Calculated properties

PBEsol predicts that the (11-20) facet of trigonal RuNi3Cu2 (#156) (film thickness 3.8 Å) has a DOS near EF (about ±0.2 eV) of 1.425 states/eV per atom, a DOS spin polarization near EF of -48.66 % and a largest on-site spin moment of 0.775 Bohr magnetons.
r2SCAN+D3(BJ)-ATM predicts that the (010) surface of AgGaS2 (Pna21) (11.9 Å film) has a surface energy σ of 0.53 J m-2.
PBEsol gives monoclinic Au4Ag2Li2Cd (#12) a V/N of 16.4 Å³/atom.
BEEF-vdW predicts that the (010) surface of Zr2S3 (C2/m) (16.1 Å film) has a theoretical bandgap energy of 0.00 eV.
r2SCAN predicts that Bi substituting for Lu in scheelite-type LuVO4 (I41/a) (1 in 8) has a cell length a of 4.988 Å, a unit cell dimension c of 11.07 Å, an avg. dopant–NN distance (8 neighbors) of 2.411 Å and a lattice volume change on a per-atom basis of 1.472 %.
r2SCAN predicts that orthorhombic NiSi (#59) has a V/N of 11.3 Å³/atom. When NiSi (Pnma) is measured, the volume is 12.09 Å³/atom (diffraction).
HSEsol gives S substituting for N (next to 6 Ti) in Ti2V2AlN3 (P63/mmc) (5.56% S) a DOS near EF (about ±0.4 eV) of 0.368 states/eV per atom.
LDA predicts that the (010) surface of BiSeI (Pnma) (6.3 Å film) (remark: doubtful: it includes the strain energy of another functional's geometry) has a surface energy σ of 0.47 J m-2.
HSE06 predicts that P substituting for S in MgAg2TiS4 (I-4) (1 in 16) has a cell length a of 5.768 Å, a unit cell dimension c of 11.04 Å, an avg. dopant–NN distance (4 neighbors) of 2.450 Å and a lattice volume change on a per-atom basis of 0.072 %.
HSE06 gives a neutral Zr vacancy (3-fold site) in Zr4Sb2AsP (P-3m1) (32-atom cell) a DOS near EF (about ±0.4 eV) of 0.365 states/eV per atom.
r2SCAN gives a neutral O vacancy (site 2 of 2) in IrAl2O6 (P42/mnm) (36-atom cell, from the pure elements) an E_form of 2.51 eV.
TM predicts that cubic Hf2Ru6C (#225) has a DOS near EF (about ±0.4 eV) of 0.983 states/eV per atom.
r2SCAN+D4 predicts that the (11-20) surface of Al2B3P4As (R3m) (3.5 Å film) has an ionization potential of 5.53 eV.
r2SCAN predicts that Bi substituting for Ta in Ta2WVS8 (P-6m2) (1 in 6) (remark: doubtful: it includes the strain energy of another functional's geometry) has a substitution energy of 5.46 eV.
optB88-vdW predicts that a neutral Pb vacancy (site 3 of 4) in rhombohedral Pb7Se6Te (#166) (42 atoms/cell) has a theoretical largest spacing between adjacent energy levels near the Fermi level of 0.661 eV and a theoretical energy gap between occupied and unoccupied states of 0.000 eV.
HSE06 gives a neutral H interstitial defect in tetragonal La2Sc2In2O (#139) (35-atom supercell, elemental reference states) (remark: doubtful: it includes the strain energy of another functional's geometry) an E_form of -0.67 eV.